First-principles data

formula & symmetry & method & result & measured \\
\hline
TiTlLi3Se4 & R3m & r2SCAN+rVV10 & formation energy from the elements -1.2 eV per atom & - \\
OsSnS & Pmn2_1 & GGA-PBEsol & formation energy from the elements -0.2 eV per atom & - \\
LuCuS2 & P3m1 & r²SCAN & volume per atom 19 Å³ per atom & LuCuS2 (Pnma): volume = 20.06 Å³/atom (diffraction) \\
Ag3CoC6N6 & P-31m & r²SCAN & calculated density 3.14 g/cm³; formation energy with respect to competing phases 370 meV per atom; cohesive energy per atom 5.12 eV per atom & - \\
CsAsO2 & P21 & HSE & calculated band gap E_g 4.5 eV & - \\
Sr3As14 & P2_1/c & r2SCAN+rVV10 & calculated density 4.92 g/cm³; formation energy with respect to competing phases 24 meV per atom; cohesive energy per atom 3.37 eV per atom & - \\
Sc2CuAl3 & R-3m & GGA-PBEsol & formation energy from the elements -0.5 eV per atom & - \\
HgMoO4 & C2/c & HSE & calculated band gap E_g 3.4 eV & - \\
GaSCl & Pnnm & r2SCAN+D4 & calculated Kane energy E_P of the lowest direct interband transition 0.00 eV & - \\
ReNaO2F4 & P-42_1m & r2SCAN+rVV10 with independent particles and HSE06's gap, where absorption reaches 1 per μm & optical absorption edge taken at α = 1 μm⁻¹ 5.05 eV & - \\
FeTlOF2 & P4/mmm & r²SCAN & calculated band gap E_g 1.4 eV & - \\
RbCa(N3)2Br & Cmmm & r²SCAN & volume per atom 25 Å³ per atom & - \\
VCs3Te2S2 & Fmm2 & r²SCAN & high-frequency dielectric constant 4.17 & - \\
BiSI & P3m1 & a calculation of effective masses (r2SCAN on HSE06+D3's structure, without spin-orbit coupling) & effective hole mass m_h* along the direction of smallest mass 0.77 m_e; hole effective mass in the heaviest direction 1.06 m_e; energy separation between the highest and second-highest valence bands at the VBM k-point 0.62 eV; minimum interband spacing to the next-higher band over near-edge electron states 0.62 eV; minimum splitting between the top two valence bands near the VBM 0.45 eV & - \\
HfTi2N & Cmmm & PET-OMat & isochore slope dP/dT at 300 K computed with a machine-learned force field 3.00 MPa/K & - \\
ScCuPbS3 & C2/m & r²SCAN & high-frequency dielectric constant 9.42; lowest optical phonon frequency at Γ 32 cm-1; wavenumber of the highest vibrational mode at the Brillouin zone center with TO–LO splitting 375 cm-1 & - \\
InOCl & Pmmn & HSE06+D3 & calculated smallest direct gap 4.38 eV; calculated density 4.85 g/cm³; formation energy with respect to competing phases -1 meV per atom & density = 4.64 g/cm³ \\
AlLiF4 & P4/mmm & r2SCAN, of the electrons alone, at long wavelengths & optical refractive index 1.275; birefringence δ 0.009 & - \\
CsAu3 & Cmcm & r²SCAN & calculated density 9.61 g/cm³; cohesive energy per atom 3.00 eV per atom; DOS at E_F 0.292 per eV per atom & - \\
ReZr3Hf3Sb2 & P-62m & r²SCAN & calculated density 10.56 g/cm³; cohesive energy per atom 5.96 eV per atom; DOS at E_F 0.824 per eV per atom & - \\
ZrBr4 & Cmmm & r2SCAN+rVV10 & low-frequency dielectric constant 14 & - \\
OsRu3Zr4 & I4/mmm & r²SCAN & formation energy from the elements -0.7 eV per atom & - \\
Pt2CaNaP2 & P-6m2 & GGA-PBEsol & volume per atom 20 Å³ per atom & - \\
K2Mo3O10 & C2/c & r2SCAN+rVV10 & calculated density 3.72 g/cm³; cohesive energy per atom 5.44 eV per atom & density = 3.64 g/cm³ (single crystal, X-ray density, X-ray diffraction) \\